First-principles data

1. InAl2NSb2 (Imm2): PBEsol elastic-constant Debye temperature T_D 289.7 K
2. orthorhombic ZnAuTa2 (Cmm2, orthorhombic): rSCAN heat of formation -0.08 eV/atom
3. Cs4Br3I (Cmmm): r2SCAN+SOC effective mass of electrons 0.38 mₑ
4. rhombohedral FeCr3Mo2 (R-3m, rhombohedral): MS-B86bl calculated band gap E_g 0.00 eV
5. PbSn2ZnS4 (Cm): PET-MAD-S 1.6 (machine-learned potential) bulk modulus B 25 GPa
6. tetragonal CoKO2 (P4/nmm, tetragonal), biaxial ε_∥ = -2%, (001) plane: PBEsol (remark: not the ground state; without LO-TO splitting) highest optical phonon frequency at Γ 734 1/cm
7. monoclinic BiLaNa2Te4 (P2/m, monoclinic): PBEsol heat of formation -0.93 eV/atom
8. trigonal Zn4HgCdTe6 (P3m1, trigonal): HSE06 (remark: without LO-TO splitting) highest optical phonon frequency at Γ 193 1/cm
9. orthorhombic InAgPdCo (Pmmm, orthorhombic), +4.5% shear, axes [001] and [010]: LDA (remark: doubtful: it relaxed to a cell whose proportions differ from the given one's by over 8%) net magnetization 0.21 μ_B/atom
10. monoclinic ordered Sn0.25Si0.75 (C2/m, monoclinic): GAM heat of formation 0.18 eV/atom
11. Ta (Im-3m): r2SCAN DOS within ~0.4 eV of E_F 1.287 states/eV per atom, Drude ħω_p (rms average over x, y and z) 8.871 eV, ⟨ρλ⟩ (orientational average) 4.322 10⁻¹⁶ Ω m²; vs experimental value: plasma energy = 7.2 eV (295 K, Drude fit)
12. tetragonal ordered Zn0.5Cd0.5S (P4/mmm, tetragonal): PBEsol volume per atom 18.0 Å³/atom
13. rhombohedral Zr3N4 (R-3m, rhombohedral), biaxial ε_∥ = +0.8%, (0001) plane: HSE06 calculated direct gap E_g,dir 2.017 eV; vs experimental value: unstrained Zr3N4 (cubic (c-Zr3N4), I-43d): band gap = 1.6 eV
14. geversite (PtSb2), biaxial ε_∥ = -0.75%, (001) plane: SevenNet-0 (machine-learned potential) lowest optical phonon frequency at Γ (imaginary shown as negative) 41.97 1/cm
15. monoclinic TlLi5O4 (P2/m, monoclinic): HSE06 average of the 6 shortest interatomic distances from the Tl site 2.302 Å
16. tetragonal Co3V2 (I4/mmm, tetragonal): r2SCAN DOS within ~0.2 eV of E_F 0.820 states/eV per atom, spin polarisation near the Fermi level -9.38 %, maximum atom-resolved spin moment 1.653 μ_B
17. hexagonal NbKTe2 (P-6m2, hexagonal): TASK directionally averaged hole effective mass (harmonic mean) 0.860 mₑ
18. cubic ordered HgTe0.75S0.25 (P-43m, cubic): PET-OMat-S+D3(BJ) (machine-learned potential) largest normal-mode wavenumber at the simulation cell's Brillouin-zone center 213.9 1/cm, mixing enthalpy with respect to F-43m HgTe and F-43m HgS 13.65 meV per atom
19. trigonal Zn2Cd2SSe3 (P3m1, trigonal): Stillinger-Weber (force field) (remark: without LO-TO splitting) highest optical phonon frequency at Γ 421 1/cm
20. tetragonal InAgCa (I4/mmm, tetragonal), cell parameters taken from CaMgIn: HSE06 calculated band gap E_g 0.00 eV
21. CaF2-type FeSi2, biaxial ε_∥ = +1.2%, (001) plane: LDA volume per atom 12.6 Å³/atom; vs experimental value: unstrained FeSi2 (P4/mmm): volume = 12.88 Å³/atom (diffraction)
22. monoclinic Ca3Sr3GeO8 (C2/m, monoclinic), biaxial ε_∥ = -1.5%, (001) plane: PET-OMat-S+D3(BJ) (machine-learned potential) ΔE vs. the undeformed cell 5.389 meV per atom, mean in-plane normal stress in the tension-positive convention -3.827 GPa
23. eta-Mn3N2, biaxial ε_∥ = -1.5%, (001) plane: AM05 net magnetization 0.00 μ_B/atom
24. cubic ZrAg3NaSe4 (P-43m, cubic): HSE06 calculated direct gap E_g,dir 2.678 eV, directionally averaged hole effective mass (harmonic mean) 0.656 mₑ, G_Hill 11.06 GPa, Hill Young's modulus E_H 29.42 GPa, elastic modulus C11 51.03 GPa, elastic modulus C12 17.78 GPa
25. cubic ZnMgGe (F-43m, cubic): AM05 heat of formation -0.05 eV/atom
26. CdZnGa4O8 (R3m): r2SCAN (remark: without LO-TO splitting) highest optical phonon frequency at Γ 776 1/cm
27. orthorhombic Ni2CaSrC2 (Fmmm, orthorhombic): vdW-DF-cx volume per atom 16.6 Å³/atom
28. hexagonal IrGe2 (P6/mmm, hexagonal): HSE06 (remark: without LO-TO splitting) highest optical phonon frequency at Γ 180 1/cm
29. hexagonal Ag4V3 (P6/mmm, hexagonal): r2SCAN heat of formation 0.32 eV/atom
30. SnPbGe4 (Imm2), +4.5% shear strain between [010] and [100]: PBEsol (remark: without LO-TO splitting) highest optical phonon frequency at Γ 268 1/cm
31. WTiC2 (P31m): r2SCAN length of lattice vector a 5.195 Å, c-axis lattice parameter 5.777 Å, crystallographic density D_x 9.435 g/cm3, mean nearest-neighbour distance 2.084 Å
32. monoclinic Mo3Nb2Ta (P2/m, monoclinic): r2SCAN volume per atom 16.7 Å³/atom